{"formula": "TaWAl₆", "sg": "No. 65", "xc": "WC", "density of states within about 0.4 eV of the Fermi level [states/eV per atom]": 0.387}
{"formula": "Ca4Po3Te", "sg": "Pm-3m", "xc": "HSE", "shear modulus (Hill average) [GPa]": 22.94, "Young's modulus (Hill average) [GPa]": 57.48, "energy of mixing from CaPo and CaTe in the Fm-3m structure [meV/atom]": 4.007, "Poisson's ratio (Hill average)": 0.253, "longitudinal speed of sound in a polycrystal [km/s]": 3.542, "transverse speed of sound in a polycrystal [km/s]": 2.037}
{"formula": "ScVAsPO₈", "sg": "No. 8", "xc": "revPBE0", "magnetic moment [μB per atom]": 0.17}
{"formula": "In₄Al₃P₄As₃", "sg": "No. 1", "case": "P_In× center (site 4 of 4), 28-atom simulation cell", "xc": "revM06", "computed widest gap near the Fermi level [eV]": 1.800, "computed gap between filled and empty levels [eV]": 1.800}
{"formula": "Sr₂TaN₃(001) slab", "sg": "No. 15", "case": "6.2 Å slab", "xc": "r²SCAN", "electron affinity [eV]": 2.03}
{"formula": "Fe6B2Si", "sg": "Immm", "xc": "HSE", "density of states within about 0.4 eV of the Fermi level [states/eV per atom]": 0.300, "spin polarisation near the Fermi level [%]": -30.73, "largest spin moment on one atom [μB]": 2.932}
{"formula": "Tl₂ReCl₆(111) slab", "sg": "No. 225", "case": "5.6 Å slab", "xc": "PET-OMat-S (machine-learned potential)", "remark": "not the ground state", "surface energy [J/m²]": 0.03}
{"formula": "Nb₂O₃(100) slab", "sg": "No. 15", "case": "8.2 Å slab", "xc": "HISS+SOC", "ionization energy [eV]": 4.66}
{"formula": "Pd₅Se(010) slab", "sg": "No. 12", "case": "10.8 Å slab", "xc": "WC", "remark": "doubtful: it includes the strain energy of another functional's geometry", "surface energy [J/m²]": 1.25}
{"formula": "In₃GaAs₄", "sg": "No. 156", "xc": "CAM-B3LYP", "computed widest gap near the Fermi level [eV]": 2.545, "computed gap between filled and empty levels [eV]": 2.545, "experimental value": "In0.75Ga0.25As (alloy, F-43m): band gap 0.57 eV (12 K, band-to-band photoluminescence peak)"}
{"formula": "PtS", "sg": "P42/m", "case": "Cr substituting for Pt (site 3 of 3), 1 in 16", "xc": "r2SCAN+rVV10", "net spin moment of the cell [μB]": 4, "largest spin moment on one atom [μB]": 3.446}
{"formula": "CsBeF₃(001) slab", "sg": "No. 19", "case": "19.4 Å slab", "xc": "HSE", "computed smallest direct gap [eV]": 8.325}
{"formula": "NbNi₂Al", "sg": "No. 194", "xc": "GGA-PBEsol", "density of states within about 0.4 eV of the Fermi level [states/eV per atom]": 0.569}
{"formula": "B2 CoFe", "sg": "No. 221", "case": "Rh_Co center, 1 of 16 replaced", "xc": "r²SCAN", "density of states within about 0.4 eV of the Fermi level [states/eV per atom]": 0.487, "spin polarisation near the Fermi level [%]": -47.62, "net spin moment of the cell [μB]": 76.11, "largest spin moment on one atom [μB]": 3.059}
{"formula": "β-Mn-type Mo₃Al₂C", "case": "P_C center, 1 of 4 replaced", "xc": "r²SCAN", "substitution energy [eV]": -0.02}
{"formula": "SrCaAuZn₃", "sg": "No. 8", "xc": "GGA-PBEsol", "volume [Å³ per atom]": 21.4}
{"formula": "HfZrTiS₆", "sg": "No. 8", "case": "two-dimensional (2D) nanosheet, 2 layers thick", "xc": "rVV10", "cleavage energy [J/m²]": 0.40}
{"formula": "Ti₄GaC₂Se(112̄0) slab", "sg": "No. 187", "case": "7.8 Å slab", "xc": "rMS-RPBEl", "density of states within about 0.2 eV of the Fermi level [states/eV per atom]": 0.624}
{"formula": "Sr₆SiGeO₂", "sg": "No. 31", "xc": "r²SCAN", "mean distance from Ge to its 8 nearest neighbours [Å]": 3.380}
{"formula": "Pt₂Pd₄In(110) slab", "sg": "No. 12", "case": "10.7 Å slab", "xc": "mBEEF", "density of states within about 0.2 eV of the Fermi level [states/eV per atom]": 1.113}
{"formula": "B₅PAs₃Sb(112̄0) slab", "sg": "No. 160", "case": "5.1 Å slab", "xc": "r²SCAN", "computed band gap [eV]": 0.00}
{"formula": "LaCu₅", "sg": "No. 216", "case": "Vac_Cu× center (6-fold site), in the lanthanum-rich limit, using a cell of 24 atoms", "xc": "DFT-LDA", "remark": "doubtful: it includes the strain energy of another functional's geometry", "formation energy [eV]": 0.70}
{"formula": "SnSi₅C₃Ge₃", "sg": "No. 25", "xc": "r²SCAN", "lattice constant a [Å]": 3.554, "lattice constant b [Å]": 3.560, "lattice constant c [Å]": 15.39}
{"formula": "Au3In3Sb", "sg": "R-3", "case": "Pb substituting for In, 1 in 12", "xc": "vdW-DF-C09", "remark": "doubtful: it includes the strain energy of another functional's geometry", "substitution energy [eV]": 0.17}
{"formula": "Co₄Ni₅(001) slab", "sg": "No. 139", "case": "5.2 Å slab", "xc": "GGA-PBEsol", "density of states within about 0.2 eV of the Fermi level [states/eV per atom]": 1.382, "spin polarisation near the Fermi level [%]": -72.29, "largest spin moment on one atom [μB]": 1.912}
{"formula": "LaTeO", "sg": "No. 64", "xc": "SCAN+rVV10", "density of states within about 0.4 eV of the Fermi level [states/eV per atom]": 0.179}
{"formula": "Ta2NbWSe8", "sg": "Pmm2", "case": "Bi substituting for Se (next to 1 Ta and 2 W), 1 in 16", "xc": "r2SCAN+rVV10", "density of states within about 0.4 eV of the Fermi level [states/eV per atom]": 0.541}
{"formula": "Fe₄Ge(110) slab", "sg": "No. 87", "case": "13.1 Å slab", "xc": "HSE12s", "remark": "doubtful", "work function [eV]": 3.76}
{"formula": "CsZnI₃", "sg": "No. 12", "xc": "WC", "remark": "doubtful: it includes the strain energy of another functional's geometry", "formation energy [eV per atom]": -1.16}
{"formula": "Sc26CdN27", "sg": "Fm-3m", "xc": "BEEF-vdW", "density of states within about 0.4 eV of the Fermi level [states/eV per atom]": 0.138}
{"formula": "Rb₄KI₅(100) slab", "sg": "No. 139", "case": "10.2 Å slab", "xc": "HSE", "surface energy [J/m²]": 0.16}
{"formula": "ilmenite-type ZnSiO₃(112̄0) slab", "sg": "No. 148", "case": "9.5 Å slab", "xc": "optB88-vdW", "electron affinity [eV]": 4.09}